First-principles data

Formula, Symmetry, Case, Method, Result, lab value
AlGaInSb3, P1, "neutral Ga-on-In antisite (GaIn) (site 1 of 2), 24-atom simulation cell", HSE06@PBE, calculated largest E_g near the Fermi energy 0.667 eV; calculated HOMO-LUMO energy gap ΔE_HL 0.667 eV, -
ilmenite-type NbLiO3, R-3, -, r²SCAN, atomic volume 11 Å3/atom, volume 11.26 Å³/atom (diffraction)
spinel Sn3N4, Fd-3m, "neutral N vacancy, 28-atom cell, Sn-rich", SevenNet-0 (machine-learned potential), E_form 1.3 eV, -
SnSi3Ge4, R3m, "Al substituting for Sn, 1 in 4", GFN1-xTB (tight binding), DOS within ~0.4 eV of E_F 0.136 states/eV per atom, -
SnGaAg2(11-20) surface, P-6m2, 8.1 Å thin film, GGA-PBEsol, electron work function 4.1 eV, -
Cs2AgGaF6, Fm-3m, "(110) surface, 9.5 Å film", GGA-PBE, ⟨d_NN⟩ 2.213 Å; slab thickness d between the centres of the outermost atoms 8.818 Å; min. internuclear distance 1.861 Å, -
Co2HfSi2, I4/mmm, "(100) surface, 5.6 Å film", GGA-PBE, E_surf 2.5 J/m², -
rock-salt YN, -, -, HSE06@PBE, calculated min. direct gap 1.718 eV, "smallest direct gap 1.45 eV (powder, optical absorption edge)"